{"formula": "GdCo3Ni2 intermetallic", "sg": "Cmmm, orthorhombic", "xc": "PBEsol", "remark": "not the ground state", "volume per atom [Å³/atom]": 13.2}
{"formula": "CsNiCl3-type CsCdBr3", "xc": "PBEsol", "volume per atom [Å³/atom]": 33.7, "experiment": "CsCdBr3 (P63mc): volume = 34.87 Å³/atom (293 K, diffraction)"}
{"formula": "KLaTi2O6 (potassium lanthanum titanium oxide)", "sg": "Fm-3m, cubic", "xc": "PBE+U", "volume per atom [Å³/atom]": 12.2}
{"formula": "In3GaN4 (indium gallium nitride)", "sg": "P-43m, cubic", "xc": "PBE", "volume per atom [Å³/atom]": 14.9}
{"formula": "ferroelectric LiTaO3", "sg": "R3c, rhombohedral", "xc": "CHGNet 0.3.0 (machine-learned potential)", "volume per atom [Å³/atom]": 10.9, "experiment": "volume = 10.57 Å³/atom (293 K, diffraction)"}
{"formula": "tetragonal SnO", "xc": "PBE+D3(BJ)", "volume per atom [Å³/atom]": 17.5, "experiment": "volume = 17.46 Å³/atom (diffraction)"}
{"formula": "ZrWO4", "sg": "Pc", "xc": "r2SCAN", "volume per atom [Å³/atom]": 11.1}
{"formula": "AgBiPCl", "sg": "R3m", "xc": "r2SCAN+D3(BJ)", "volume per atom [Å³/atom]": 23.4}
{"formula": "Mn2Sb", "sg": "P4/nmm", "xc": "PBEsol", "remark": "not the ground state", "volume per atom [Å³/atom]": 15.7, "experiment": "volume = 18.17 Å³/atom (diffraction)"}
{"formula": "CuCrF4 (copper chromium fluoride)", "sg": "Cmmm, orthorhombic", "xc": "PBEsol", "volume per atom [Å³/atom]": 11.9}
{"formula": "ZrSn3S8 (zirconium tin sulfide)", "sg": "P2/m, monoclinic", "xc": "r2SCAN+D3(BJ)", "volume per atom [Å³/atom]": 23.0}
{"formula": "Mg2SSe", "sg": "R3m, rhombohedral", "xc": "PET-OMAD-S (machine-learned potential)", "volume per atom [Å³/atom]": 24.3}